{"compound": "YInOSe2", "space_group": "P4/nmm", "method": "SevenNet-l3i5 (machine-learned potential)", "remark": "without LO-TO splitting", "ω_max(Γ) [cm-1]": 488}
{"compound": "Pb4SSeTe2", "space_group": "Pmm2", "method": "PET-MAD-S 1.6 (machine-learned potential)", "remark": "without LO-TO splitting", "ω_max(Γ) [cm-1]": 162}
{"compound": "KInS", "space_group": "P2_1/m, #11", "method": "PBEsol", "remark": "without LO-TO splitting", "ω_max(Γ) [cm-1]": 226}
{"compound": "Ti2TaB6", "space_group": "P6/mmm, #191", "method": "PBEsol", "remark": "without LO-TO splitting", "ω_max(Γ) [cm-1]": 933}
{"compound": "AlB2-type ScB2", "system": "[0001] axis strained uniaxially by -1.5%", "method": "SevenNet-0 (machine-learned potential)", "remark": "without LO-TO splitting", "ω_max(Γ) [cm-1]": 572}
{"compound": "BaZnCd3", "space_group": "I4mm, #107", "method": "PBEsol", "remark": "without LO-TO splitting", "ω_max(Γ) [cm-1]": 142}
{"compound": "Au3AsTe4", "space_group": "I-42m, #121", "system": "biaxially strained by +1.5% in the (001) plane", "method": "PET-OMAD-S (machine-learned potential)", "remark": "without LO-TO splitting", "ω_max(Γ) [cm-1]": 177}
{"compound": "SrRhSn", "space_group": "P4/nmm, #129", "system": "uniaxial [110] strain of +3%, laterally clamped", "method": "PBEsol", "remark": "without LO-TO splitting", "ω_max(Γ) [cm-1]": 188}
{"compound": "CoPtGe", "space_group": "F-43m, #216", "method": "HSE06", "remark": "doubtful: a missing or small moment may come from starting with too little spin, or none; without LO-TO splitting", "ω_max(Γ) [cm-1]": 265}
{"compound": "In3BN4", "space_group": "P-43m", "method": "rev-vdW-DF2", "remark": "without LO-TO splitting", "ω_max(Γ) [cm-1]": 661}
{"compound": "TiPtCu4", "space_group": "F-43m, #216", "method": "HSE06", "remark": "without LO-TO splitting", "ω_max(Γ) [cm-1]": 374}
{"compound": "K2NbBiO6", "space_group": "Fm-3m, #225", "method": "PBEsol", "remark": "without LO-TO splitting", "ω_max(Γ) [cm-1]": 802}
{"compound": "Ta4Ge3Sn", "space_group": "Pm, #6", "method": "PET-OMat-S (machine-learned potential)", "remark": "without LO-TO splitting", "ω_max(Γ) [cm-1]": 214}
{"compound": "TaPd5", "space_group": "Cmmm, #65", "system": "biaxially strained by +1.6% in the (010) plane", "method": "r²SCAN", "remark": "without LO-TO splitting", "ω_max(Γ) [cm-1]": 209}
{"compound": "alpha-CO", "system": "at a pressure of 0.5 GPa", "method": "LDA", "remark": "without LO-TO splitting", "ω_max(Γ) [cm-1]": 2146, "measured": "CO (P213) at ambient pressure: highest zone-centre phonon = 2139 cm⁻¹ (Raman scattering)"}
{"compound": "Ga5AlN2Sb4", "space_group": "P3m1, #156", "method": "PET-OMat-S (machine-learned potential)", "remark": "without LO-TO splitting", "ω_max(Γ) [cm-1]": 576}
{"compound": "CaB2SiO6", "space_group": "R-3", "method": "PBEsol", "remark": "without LO-TO splitting", "ω_max(Γ) [cm-1]": 1249}
{"compound": "Mg6Ga2N", "space_group": "Fm-3m, #225", "method": "LDA", "remark": "without LO-TO splitting", "ω_max(Γ) [cm-1]": 503}
{"compound": "LuFeNO", "space_group": "P4/mmm, #123", "method": "PET-OMat-S (machine-learned potential)", "remark": "without LO-TO splitting", "ω_max(Γ) [cm-1]": 512}
{"compound": "InAl3N3As", "space_group": "Pm, #6", "method": "PBEsol", "remark": "without LO-TO splitting", "ω_max(Γ) [cm-1]": 706}
{"compound": "Mg2ScSn", "space_group": "P4/mmm", "system": "at 6 GPa", "method": "PBEsol", "remark": "without LO-TO splitting", "ω_max(Γ) [cm-1]": 308}
{"compound": "BaP4", "space_group": "P21/c", "method": "PET-OMAD-S (machine-learned potential)", "remark": "doubtful: it relaxed to a cell whose proportions differ from the given one's by over 8%; without LO-TO splitting", "ω_max(Γ) [cm-1]": 453}
{"compound": "In5PAs2Sb2", "space_group": "C2/m", "method": "PET-MAD-S 1.6 (machine-learned potential)", "remark": "without LO-TO splitting", "ω_max(Γ) [cm-1]": 219}
{"compound": "Ti2Au3", "space_group": "C2/m", "method": "PBEsol", "remark": "without LO-TO splitting", "ω_max(Γ) [cm-1]": 229}
{"compound": "RuNi2Ag", "space_group": "R-3m", "method": "HSE06", "remark": "without LO-TO splitting", "ω_max(Γ) [cm-1]": 247}
{"compound": "MgNbCu4", "space_group": "F-43m, #216", "method": "r²SCAN", "remark": "without LO-TO splitting", "ω_max(Γ) [cm-1]": 336}
{"compound": "Zr7Au", "space_group": "P4/mmm, #123", "method": "PET-OMAD-S (machine-learned potential)", "remark": "doubtful: it relaxed to a cell whose proportions differ from the given one's by over 8%; without LO-TO splitting", "ω_max(Γ) [cm-1]": 185}
{"compound": "CaPbScIn", "space_group": "F-43m, #216", "method": "r²SCAN", "remark": "without LO-TO splitting", "ω_max(Γ) [cm-1]": 177}
{"compound": "CdHfN2", "space_group": "R-3m, #166", "method": "HSE06", "remark": "without LO-TO splitting", "ω_max(Γ) [cm-1]": 622}
{"compound": "PbTe2", "space_group": "Pa-3, #205", "method": "r²SCAN", "remark": "without LO-TO splitting", "ω_max(Γ) [cm-1]": 182}
{"compound": "RuPb2", "space_group": "I4/mcm, #140", "method": "PET-MAD-S 1.6 (machine-learned potential)", "remark": "without LO-TO splitting", "ω_max(Γ) [cm-1]": 164}
{"compound": "Al2PAsO8", "space_group": "Cmmm, #65", "system": "[001], [100] shear strain component = +3.6%", "method": "LDA", "remark": "without LO-TO splitting", "ω_max(Γ) [cm-1]": 881}